Q: What does HSE06 give for Ba1 Hg1 O2 [P-6m2, hexagonal]?
A: The volume per atom is 23 Å3/atom.
In experiments on Ba1 Hg1 O2 (P6322), the volume is 20.59 Å³/atom (diffraction).

Task: estimate the r2SCAN result for Cs2 Cu2 S4 Sn1 [Fddd, orthorhombic].
Answer: volume per atom 30 Å3/atom

Q: What does r2SCAN give for Be3 Li1 Mg1 Ni1 [R3m, rhombohedral]?
A: The volume per atom is 11 Å3/atom.

Q: What does r2SCAN give for Bi2 La1 Pd1 [P4/nmm, tetragonal]?
A: The volume per atom is 28 Å3/atom.